First-principles data

Task: estimate the AFQMC result for NaHCl2 in C2/m.
Answer: cohesive energy 2.838 eV/atom

Task: estimate the r2SCAN result for the (100) surface plane of Ta₂Si in Pnma (16.8 Å thin film).
Answer: work function 3.73 eV

Q: What does MACE-MPA-0 (machine-learned potential) give for the (11-20) surface plane of Ag₂SrSeTe in P3m1 (4.5 Å thin film)?
A: The surface energy is 0.29 J/m2.

Task: estimate the HSE06 result for the (110) surface plane of La₂NSeF in C2/m (3.8 Å thin film) (remark: doubtful: the cells may differ in a second way, such as a distortion that only some of them made, so their differences needn't come from the stated change).
Answer: electron affinity 1.66 eV

Task: estimate the LDA result for ZnAgCuSr₂ in Cm.
Answer: volume 23.2 Å³/atom

As measured, undoped Mg2PN3 (Cmc21) has a band gap of 5.3 eV (powder, N K-edge X-ray emission and absorption spectroscopy).
Task: estimate the TM result for P-site Cd in Mg₂PN₃ in Cmc2₁ (Cd doping level: 25%).
Answer: calculated widest gap near the Fermi level 2.350 eV and calculated gap between filled and empty levels 0.000 eV

Task: estimate the HSE06 result for Cu₂CaO₃ in Pmmn.
Answer: density of states within about 0.4 eV of the Fermi level 0.185 states/eV per atom

Q: What does HSE06 give for AlGa₅PNAs₄ in Cm?
A: The calculated band gap is 0.52 eV.